* (10-11) LaCu2 surface [#191], 13.2 Å film: PBE+D3(BJ) electron work function 3.15 eV
* ZrNbC2 [#166]: PBEsol atomic volume 11.8 A^3/atom
* MoReSe4 [#8], 2D sheet, 2 layers: rev-vdW-DF2 average DOS within approximately ±0.2 eV of the Fermi level 0.445 states/eV per atom
* ZnNi3O4 [R-3m]: PBE maximum local spin moment 1.337 μB
* GeCu2O4 [#70], Sb(Cu), 1 in 8: PBEsol (remark: doubtful) cell spin magnetic moment 0.086 μB
* Mo2S2SeTe [P3m1], neutral Se vacancy, 24-atom cell, from the pure elements: SevenNet-0 (machine-learned potential) (remark: doubtful: it includes the strain energy of another functional's geometry) defect formation enthalpy ΔHf 2.61 eV
* (110) K surface [#229], 18.7 Å film: PET-MAD-S 1.6 (machine-learned potential) γ_surf 0.11 J m-2; vs expt.: K (bcc, Im-3m): mean surface energy = 0.149 J/m²
* ZnO [F-43m], (110) surface, 6.5 Å film: PBE average distance from each atom to its closest neighbor 1.926 Å, separation of the film's two opposite outermost atomic planes 4.930 Å, separation of the closest pair of atoms 1.878 Å
* vacancy-ordered double perovskite Cs2SnCl6: PBEsol direction-averaged optical dielectric constant 2.991, n∞ (orientational average) 1.730, birefringence n∥ − n⊥ relative to the optic axis 0.000; vs expt.: refractive index = 1.672 (cubic, at 589 nm)
* BN [P-6m2], sheet, 2 layers: LDA calculated minimum direct energy gap 4.416 eV; vs expt.: BN (hexagonal (h-BN), P63/mmc): smallest direct gap = 6.45 eV (film, doped, 300 K, photocurrent excitation spectroscopy)
* (11-20) NbZrN2 surface [#187], 6.1 Å film: r²SCAN average DOS within approximately ±0.2 eV of the Fermi level 0.471 states/eV per atom
* η2-AlCu: PBE atomic volume 14.1 A^3/atom; vs expt.: volume = 14.03 Å³/atom (diffraction)